Calculated properties

LiTi2O4 (space group Imm2), N substituting for O (site 3 of 4), 1 in 20
functional: GGA-PBEsol
substitution energy: 2.63 eV

CoPdGeSi (space group P4mm)
functional: MACE-MPA-0 (machine-learned potential)
formation energy: -0.28 eV/atom

delafossite PdCoO$_{2}$ (space group R$\bar{3}$m)
functional: GGA-PBEsol
lattice constant a: 2.814 Å
lattice constant c: 17.68 Å
density: 8.107 g/cm³
mean distance to the nearest neighbour: 1.911 Å
shortest distance between two atoms: 1.884 Å
experiment: a = 2.83, c = 17.73 Å (3R delafossite, 300 K)

LiHg$_{3}$ (space group P6$_{3}$/mmc), neutral $\mathrm{Vac_{Li}}$ center, (0001) biaxial strain ε = +1.2%, 24-atom cell, Hg-rich limit
functional: r²SCAN
formation energy: 0.19 eV

InSbSeTe$_{2}$ (space group R3m)
functional: PET-MAD-S 1.6+D3(BJ) (machine-learned potential)
volume: 29.7 Å³/atom

ordered Ge$_{0.5}$Si$_{0.5}$O$_{2}$ (space group P2$_{1}$), (001) surface plane, 14.0 Å thin film
functional: GGA-PBEsol
surface energy: 1.63 J/m2

ordered Sc$_{0.5}$In$_{0.5}$N (space group P4/mmm)
functional: vdW-DF-cx
remark: doubtful
hole mass (harmonic mean over directions): 0.520 m_e

LiNi$_{2}$Sn (space group Fm$\bar{3}$m), (110) surface plane, 6.4 Å thin film
functional: LDA
remark: doubtful: it includes the strain energy of another functional's geometry
surface energy: 1.34 J/m2